DFT results

We ran r2SCAN+rVV10 on monoclinic V$_2$Nb$_3$Te$_4$ (space group No. 8) and found that its cell volume per atom is 22.6 Å3/atom.
We ran r²SCAN on triclinic Al$_2$Ga$_2$CuLi$_3$Ge$_8$N$_{16}$ (space group No. 1) and found that its cell volume per atom is 10.9 Å3/atom.
We ran r2SCAN+D4 on monoclinic TaTe$_2$ (space group No. 12) and found that its cell volume per atom is 26.9 Å3/atom.
When monoclinic Mg$_2$S$_2$Cl$_3$ (space group No. 5) is calculated with r²SCAN, the cell volume per atom is 25.8 Å3/atom.
When tetragonal Zn$_2$Hf$_2$GeSi (space group No. 107) is calculated with r²SCAN, the cell volume per atom is 16.5 Å3/atom.
When rhombohedral IrF$_3$ (space group No. 167) is calculated with r2SCAN+rVV10, the cell volume per atom is 11.8 Å3/atom. In experiments on IrF3 (R-3c), the volume is 12.13 Å³/atom (diffraction).
When triclinic TaBiO$_4$ is calculated with r2SCAN+rVV10, the cell volume per atom is 13.4 Å3/atom. When TaBiO4 (Pnna) is measured, the volume is 13.72 Å³/atom (diffraction).
When tetragonal CsBa$_2$Ta$_2$O$_9$B (space group No. 113) is calculated with r²SCAN, the cell volume per atom is 15.8 Å3/atom.
When Mg3Cu2 (space group P42/mnm) is calculated with r²SCAN, the cell volume per atom is 16.8 Å3/atom.
We ran r2SCAN+rVV10 on tetragonal Ba$_3$GeTe$_5$ (space group No. 140) and found that its cell volume per atom is 36.9 Å3/atom.
We ran r2SCAN+rVV10 on trigonal AlTe (space group No. 164) and found that its cell volume per atom is 31.4 Å3/atom.
When tetragonal CdNa$_2$SiSe$_4$ (space group No. 113) is calculated with r²SCAN, the cell volume per atom is 28.3 Å3/atom.
We ran HSE on LiSc2Ti2N5 (space group P41) and found that its cell volume per atom is 10.2 Å3/atom.
We ran r2SCAN+rVV10 on monoclinic Sn$_8$Cd$_7$Cu$_{16}$EuTe$_{24}$S$_8$ (space group No. 8) and found that its cell volume per atom is 27.5 Å3/atom.
We ran r2SCAN+D4 on trigonal Bi$_6$Te$_2$S (space group No. 164) and found that its cell volume per atom is 33.7 Å3/atom.
We ran r²SCAN on tetragonal CuLiI$_2$ (space group No. 122) and found that its cell volume per atom is 29.9 Å3/atom.